KLi2Cu3P2 (R-3m) by HSE06 hybrid DFT -> calculated electronic band gap 0.97 eV
orthorhombic Cd5LiPd2 (Cmmm) by r2SCAN meta-GGA -> calculated electronic band gap 0.00 eV
tetragonal CaCs2I4 (I4/mmm) by HSE06 hybrid DFT -> calculated electronic band gap 4.78 eV
rhombohedral CdZrNAs (R-3m), using the ThCdNAs cell parameters by DFT-LDA -> calculated electronic band gap 0.00 eV
MnTiF6 (Fm-3m), +2% uniaxial strain along [111] by HSE06 hybrid DFT -> calculated electronic band gap 4.01 eV
Na2CdSnSe2S2 (C2) by DSH -> calculated electronic band gap 3.46 eV
tetragonal lithium metagallate (I-42d) by HSE06 hybrid DFT -> calculated electronic band gap 5.08 eV; vs lab value: LiGaO2 (Pna21): band gap = 5.6 eV (powder, optical band gap)
monoclinic Ga8P3As4Sb (Pm) by PBEsol+D3 -> calculated electronic band gap 0.24 eV